Calculated properties

## Hf₂ZrTiO₈ [P4̄2m, No. 111], +0.8% uniaxial strain parallel to [100]
GGA-PBE results
unit cell dimension c: 5.081 Å
calculated density: 7.864 g/cc
mean nearest-neighbour (NN) spacing: 2.003 Å
minimum first-shell distance around Zr: 2.113 Å
longest Zr–X distance (X = first-shell neighbor): 2.349 Å
mean ε_trans: -0.233 %

## M'-type YTaO₄, (100) plane strained biaxially by +1%, remaining dimensions unchanged
AM05 results
E_strain: 2.553 meV/atom
average of the two in-plane principal stresses (tension taken as positive): 3.254 GPa

## Ti₂InN MAX phase, ε = +3% along [0001], all other strain components zero
LDA results
mean nearest-neighbour (NN) spacing: 2.301 Å
minimum first-shell distance around N: 2.072 Å
longest N–X distance (X = first-shell neighbor): 2.072 Å

## ilmenite-type MgGeO₃, -0.75% uniaxial strain parallel to [112̄0]
LDA results
mean ε_trans: 0.213 %

## DyMn₆Ge₄Si₂ [P6/mmm, No. 191]
GGA-PBE results
a: 5.131 Å
unit cell dimension c: 8.046 Å

## Ga4AsPSb2 [P-4m2], +1.12% shear strain between [110] and [001]
GGA-PBE results
mean nearest-neighbour (NN) spacing: 2.527 Å
minimum first-shell distance around P: 2.461 Å
longest P–X distance (X = first-shell neighbor): 2.469 Å

## HfCrNO [R3m]
GGA-PBE results
N(E) within ~0.2 eV of EF: 0.414 states/eV per atom
average Fermi velocity: 2.564 10⁵ m/s
spin polarization ratio near the Fermi energy: -95.60 %
largest on-site spin moment: 0.966 Bohr magnetons

## rhombohedral LaGaO3 [R-3c], +2.4% biaxial strain in the (0001) plane
GW (G0W0 from PBE) results
computed band-gap energy: 4.3 eV
expt.: unstrained LaGaO3 (Pnma): band gap 4.4 eV

## HfZrTiSe₆ [P3m1, No. 156]
MACE-MPA-0 (machine-learned potential) results
C44: 20.67 GPa
polycrystalline Poisson's ratio ν (Hill average): 0.299
longitudinal sound speed in the polycrystalline material: 4.491 km s⁻¹
isotropic aggregate VS: 2.406 km s⁻¹
Debye temperature from elastic wave velocities: 288.3 K

## AgIn2 [R3m], at 2 GPa
GGA-PBE results
N(E) within ~0.2 eV of EF: 0.386 states/eV per atom

## ordered Ge₀.₂₅Si₀.₇₅O₂ [P3, No. 143]
GGA-PBEsol results
volume: 16 A^3/atom

## Ag₂MnNiO₄ [C2/c, No. 15]
r²SCAN results
largest on-site spin moment: 3.720 Bohr magnetons

## BiSbSe3, sheet
SevenNet-l3i5 (machine-learned potential) results
ΔHf: -0.3 eV per atom

## BiRuTi2O6 [R3]
GGA-PBEsol results
volume: 11 A^3/atom

## In₂GeSiO₇ [Cm, No. 8]
SevenNet-l3i5 (machine-learned potential) results
volume: 13 A^3/atom

## InSe [F-43m]
vdW-DF-cx results
ΔHf: -0.2 eV per atom
expt.: InSe (phase not stated): formation enthalpy -118 kJ/mol (powder, 298.15 K, uncertainty 13 kJ/mol, auxiliary data not documented, oxygen combustion calorimetry)